Computed values

tetragonal Nb3SmLa2O12 in I4_1/amd, tetragonal; a learned potential, at 300 K with vibrations, on a structure that the potential relaxed and DFT didn't; finite-temperature volume V at 300 K (MLIP, vibrations included) 16.00 Å^3/atom
monoclinic FePO4 in P2_1/c, monoclinic; a learned potential, at 300 K with vibrations, on a structure that the potential relaxed and DFT didn't; finite-temperature volume V at 300 K (MLIP, vibrations included) 13.75 Å^3/atom; vs lab value: volume = 13.69 Å³/atom (295 K, diffraction)